crystal, space group, system, theory, remark, result, experiment
magnesium iron oxide MgFe2O4, I4_1/amd, -0.8% [100] uniaxial strain, PBEsol, -, maximum atom-resolved spin moment 3.721 μB; energy relative to the unstrained structure 0.403 meV per atom; stress along the uniaxial loading direction (positive for tension) -1.194 GPa, "MgFe2O4 (spinel, Fd-3m): ordered moment = 3.89 μB (for Fe, Fe3+ on tetrahedral A site, 14 mol% Mg on A sites, neutron diffraction)"
gold iodide AuI, P4_2/ncm, -, PBE+D3(BJ), without LO-TO splitting, ω_max(Γ) 199 1/cm, -
InGaNSb, P3m1, "(0001) biaxial strain, ε = -2%", PBEsol, -, cell volume per atom 20.9 Å³/atom, -
CaMn2PAs, P3m1, under 2 GPa pressure, PBE, doubtful, electronic DOS in a window of about ±0.2 eV centered on the Fermi energy 0.364 states/eV per atom, -
potassium silver selenide K5AgSe3, P-62m, -, PBEsol, -, enthalpy of formation -0.83 eV atom⁻¹, -
ordered Hf0.5Zr0.5I2Cl2, P2, -, LDA, doubtful, directionally averaged hole effective mass (harmonic mean) 1.093 m₀, -
VCuBr2F, P2/m, -, rSCAN, -, maximum atom-resolved spin moment 2.563 μB, -
intermetallic AlWNb, Imm2, under 16 GPa pressure, PET-OMat-S (machine-learned potential), -, cell volume per atom 15.5 Å³/atom, -
Ru, -, -, GFN1-xTB (tight binding), without LO-TO splitting, ω_max(Γ) 198 1/cm, -
Ti3TlC, Pm-3m, -, PBEsol, -, electronic DOS in a window of about ±0.2 eV centered on the Fermi energy 0.805 states/eV per atom; direction-averaged ωp 2.660 eV; direction-averaged ρλ 15.76 10⁻¹⁶ Ω m², -
ordered Sn0.5Ge0.5S, Pmn2_1, -, LDA, -, cell volume per atom 21.1 Å³/atom, -
potassium telluride K2Te3, Pnma, "+2.4% shear, axes [010] and [001]", BLYP, -, theoretical electronic band gap 0.75 eV, -
lanthanum lead zirconium oxide La2PbZrO6, R-3, -, PBE+U, -, softest optical mode frequency at q = 0 (negative if unstable) 72.24 1/cm, -
ordered Hg0.25Zn0.75O, P3m1, -, PBE, -, cell volume per atom 13.7 Å³/atom, -
Li2TaAsO6, R-3, on the lattice of Li2TaNbO6, PBE+U, -, me* 0.59 m₀, -
BN, P-6m2, "(0001) biaxial strain, ε = -0.8%", rev-vdW-DF2, -, softest optical mode frequency at q = 0 (negative if unstable) 47.71 1/cm, -
cubic BaZrO3, -, +1.6% [111] uniaxial strain, GW (G0W0 from PBE), -, theoretical smallest valence-to-conduction band gap at the same k-point 4.770 eV, "unstrained BaZrO3 (cubic perovskite, Pm-3m): smallest direct gap = 4.86 eV (UV-visible transmittance)"
titanium vanadium sulfide TiVS4, -, ultrathin sheet, HSE06, doubtful, maximum atom-resolved spin moment 1.241 μB, -
VC, Fm-3m, on the lattice of NbC, PBE, without LO-TO splitting, ω_max(Γ) 279 1/cm, -
ordered PbHgSe1.5Te0.5, Pm, -, PBEsol, -, enthalpy of formation -0.28 eV atom⁻¹, -
Cu3Au-type HfRh3, -, -, PBEsol, -, electronic DOS in a window of about ±0.2 eV centered on the Fermi energy 0.870 states/eV per atom; mean magnitude of the group velocity on the Fermi surface 4.351 10⁵ m/s; direction-averaged ωp 6.121 eV; direction-averaged ρλ 7.016 10⁻¹⁶ Ω m², -
SrGe2O5, P-1, -, HSE06@PBE, -, theoretical electronic band gap 4.21 eV, -
CdGeSe2, P4mm, -, r2SCAN+rVV10, -, density ρ 5.961 g cm⁻³; mean nearest-neighbour distance 2.721 Å; a 5.014 Å; cell length c 3.800 Å; Ge-site bond length averaged over the 4 nearest neighbours 2.739 Å, -
intermetallic MnFePt6, Fm-3m, -, SevenNet-l3i5 (machine-learned potential), -, cell volume per atom 15.1 Å³/atom, -
Pb3STe2, I4/mmm, "(001) biaxial strain, ε = -1.6%", PET-OMat-S (machine-learned potential), -, "energy relative to the unstrained structure 5.816 meV per atom; average in-plane normal stress (+ tensile, − compressive) -1.839 GPa", -
TiReS2Se2, P3m1, -, rev-vdW-DF2, -, electronic DOS in a window of about ±0.2 eV centered on the Fermi energy 0.790 states/eV per atom, -
hafnium iron silicide HfFe6Si6, P6/mmm, -, PET-OMat-S (machine-learned potential), not the ground state, cell volume per atom 12.3 Å³/atom, -
NdMn9Si4, I4/mcm, -, PBE, -, cell volume per atom 12.9 Å³/atom, -
In2GaAlN4, Pc, -0.8% biaxial strain in the (001) plane, HSE06@PBE, -, theoretical smallest valence-to-conduction band gap at the same k-point 2.053 eV, -
CaIrO3-type Ga2O3, -, -, MACE-MPA-0 (machine-learned potential), -, cell volume per atom 9.6 Å³/atom, "Ga2O3 (C2/m): volume = 10.44 Å³/atom (273 K, diffraction)"
intermetallic Zr4PtZn, C2/m, "(001) biaxial strain, ε = -1%", MACE-MPA-0 (machine-learned potential), -, "energy relative to the unstrained structure 2.373 meV per atom; average in-plane normal stress (+ tensile, − compressive) -1.881 GPa", -
Cs2PdAgF6, Fm-3m, -, LDA, -, enthalpy of formation -2.24 eV atom⁻¹, -